* NaFeP3O9 (P-6c2): r2SCAN meta-GGA magnetization M 0.00 μB per atom
* ordered Mg$_{0.5}$Cd$_{0.5}$ (Pm$\bar{3}$m): r2SCAN meta-GGA (remark: without LO-TO splitting) top zone-centre optical mode 186 cm^-1
* ordered TiW$_{0.5}$Mo$_{0.5}$Si$_2$ (Pmm2): GGA-PBEsol longest W–X distance (X = first-shell neighbor) 3.050 angstrom
* NaMnO$_2$ (P2/c), -2.4% biaxial strain in the (010) plane: GGA-PBEsol V/N 10.3 Å³/atom; vs experiment: unstrained NaMnO2 (C2/m): volume = 10.70 Å³/atom (diffraction)